DFT results

Compound, Space group, Case, Method, Result, experimental value
3R-copper gallium oxide, -, "niobium dopant on a gallium site, 14.3% Nb substitution", PBEsol, theoretical largest energy gap near the Fermi level 1.019 eV; theoretical gap between the highest occupied and lowest unoccupied levels 0.000 eV, "undoped CuGaO2 (R-3m): band gap 2.55 eV (powder, optical absorption)"
Ge6SSeTe4, Pm, "neutral selenium self-interstitial, 24-site supercell, all Δμ = 0 relative to the elemental phases", r2SCAN, defect formation enthalpy ΔHf 1.20 eV, -